When Zn2Si2PAs3 in C2 (+3% biaxial strain parallel to (001)) is calculated with PBEsol (remark: without LO-TO splitting), the top optical phonon is 418 cm⁻¹.

When In3BP4 in Amm2 is calculated with SG4 (remark: without LO-TO splitting), the top optical phonon is 601 cm⁻¹.

When hexagonal close-packed Lu (ε_biax = +3% in the (11-20) plane, all other strains zero) is calculated with HSE06 (remark: without LO-TO splitting), the top optical phonon is 110 cm⁻¹.

When 2H-WSe2 in P6_3/mmc (-3% [0001] uniaxial strain) is calculated with rev-vdW-DF2 (remark: without LO-TO splitting), the top optical phonon is 302 cm⁻¹. As measured, unstrained WSe2 (P63/mmc) has a highest zone-centre phonon of 310 cm⁻¹ (resonant Raman scattering).